Computed values

hybrid DFT (HSE06) run on Fe3Pd2Pt4Ni3 (P2/m, no. 10) finished: density of electronic states g(E) within roughly 0.4 eV on either side of the Fermi level = 0.298 states/eV per atom, spin polarisation near the Fermi level = -28.72 %, largest on-site spin moment = 3.692 Bohr magnetons
DFT (r2SCAN) run on Mn3Si2Te6 (P-31c), at 6 GPa (remark: not the ground state) finished: density of electronic states g(E) within roughly 0.4 eV on either side of the Fermi level = 0.402 states/eV per atom, spin polarisation near the Fermi level = 6.88 %, largest on-site spin moment = 3.766 Bohr magnetons [experiment: Mn3Si2Te6 (P-31c) at ambient pressure: ordered moment 4.55 μB (for Mn, neutron diffraction)]
hybrid DFT (HSE06) run on FeCuSi (Cmcm, no. 63), at 16 GPa finished: density of electronic states g(E) within roughly 0.4 eV on either side of the Fermi level = 0.237 states/eV per atom, largest on-site spin moment = 2.492 Bohr magnetons
r²SCAN+SOC run on ordered Ta0.5Nb0.5 (P4/mmm, no. 123) finished: density of electronic states g(E) within roughly 0.4 eV on either side of the Fermi level = 1.372 states/eV per atom, E − E(Fd-3m ordering) = -0.069 meV atom⁻¹
DFT (PBEsol) run on Ni3P (I-4, no. 82), -1.2% uniaxial strain along [001] finished: density of electronic states g(E) within roughly 0.4 eV on either side of the Fermi level = 0.650 states/eV per atom, total energy per atom referenced to zero strain = 0.885 meV atom⁻¹, uniaxial normal stress (compression negative) = -2.097 GPa
rev-vdW-DF2 run on Zr4NiGa (P4/mcc, no. 124), at 9 GPa finished: density of electronic states g(E) within roughly 0.4 eV on either side of the Fermi level = 1.159 states/eV per atom
DFT (PBEsol) run on Ni5AuCu4Bi2 (Cm, no. 8) finished: density of electronic states g(E) within roughly 0.4 eV on either side of the Fermi level = 0.621 states/eV per atom
DFT (r2SCAN) run on KBaMo6Se6 (P-6, no. 174) finished: density of electronic states g(E) within roughly 0.4 eV on either side of the Fermi level = 0.270 states/eV per atom
DFT (PBEsol) run on Mo6MnFeAl4C4 (Cm, no. 8), +2.4% uniaxial strain along [010], other dimensions held finished: density of electronic states g(E) within roughly 0.4 eV on either side of the Fermi level = 0.559 states/eV per atom, spin polarisation near the Fermi level = -18.93 %, largest on-site spin moment = 1.601 Bohr magnetons, total energy per atom referenced to zero strain = 7.390 meV atom⁻¹, uniaxial normal stress (compression negative) = 7.708 GPa
DFT (r2SCAN) run on Pd10InHgSe2 (I4/mmm, no. 139), +2% biaxial strain in the (001) plane, other dimensions held finished: density of electronic states g(E) within roughly 0.4 eV on either side of the Fermi level = 0.370 states/eV per atom
HSE12 run on Ti3MoCo2Si2Ge (Ima2, no. 46) finished: density of electronic states g(E) within roughly 0.4 eV on either side of the Fermi level = 0.300 states/eV per atom
rev-vdW-DF2 run on Ti5S4Se6 (C2/m), C2/m order with 23% unlike pairs finished: density of electronic states g(E) within roughly 0.4 eV on either side of the Fermi level = 0.350 states/eV per atom, energy per atom referenced to the C2/m-ordered phase with 53% unlike pairs = 2.086 meV atom⁻¹
DFT-LDA run on NbP6O12 (R-3, no. 148), +1.2% biaxial strain in the (0001) plane finished: density of electronic states g(E) within roughly 0.4 eV on either side of the Fermi level = 0.280 states/eV per atom
DFT (PBEsol) run on NaLuRhSb (P-43m, no. 215) finished: density of electronic states g(E) within roughly 0.4 eV on either side of the Fermi level = 0.352 states/eV per atom, maximum zone-centre vibrational frequency of the computational cell = 229.7 cm-1, E − E(F-43m ordering) = 122.3 meV atom⁻¹
hybrid DFT (HSE06) run on VMo3B4 (Cmc21, no. 36), Cmc21 order with 40% unlike pairs finished: density of electronic states g(E) within roughly 0.4 eV on either side of the Fermi level = 0.394 states/eV per atom
SCAN+rVV10 run on Zr3Ni4Ge4 (Immm, no. 71) finished: density of electronic states g(E) within roughly 0.4 eV on either side of the Fermi level = 0.401 states/eV per atom
BEEF-vdW run on B7N5P2 (R3m, no. 160), +1.5% biaxial strain in the (11-20) plane finished: density of electronic states g(E) within roughly 0.4 eV on either side of the Fermi level = 0.052 states/eV per atom
mBEEF run on PtF3 (P321, no. 150) finished: density of electronic states g(E) within roughly 0.4 eV on either side of the Fermi level = 0.348 states/eV per atom
rev-vdW-DF2 run on AgTe2O5 (C2/c, no. 15), +1.6% biaxial strain in the (001) plane finished: density of electronic states g(E) within roughly 0.4 eV on either side of the Fermi level = 0.256 states/eV per atom, total energy per atom referenced to zero strain = 2.248 meV atom⁻¹, mean in-plane stress σ_∥ (positive = tensile) = 1.602 GPa
vdW-DF-cx run on MnF3 (Pm-3m), no spin finished: density of electronic states g(E) within roughly 0.4 eV on either side of the Fermi level = 1.390 states/eV per atom
DFT (PBEsol) run on Mg4Sn2STe5 (P3m1) finished: density of electronic states g(E) within roughly 0.4 eV on either side of the Fermi level = 0.061 states/eV per atom
BEEF-vdW run on MnCuSn (Pnma) finished: density of electronic states g(E) within roughly 0.4 eV on either side of the Fermi level = 0.593 states/eV per atom, spin polarisation near the Fermi level = -51.63 %, largest on-site spin moment = 3.409 Bohr magnetons
DFT (r2SCAN) run on Pd3Ni3Ag2AuGa6 (R3, no. 146) finished: density of electronic states g(E) within roughly 0.4 eV on either side of the Fermi level = 0.457 states/eV per atom
SOGGA11 run on In7Pb5 (Pmm2, no. 25) finished: density of electronic states g(E) within roughly 0.4 eV on either side of the Fermi level = 0.483 states/eV per atom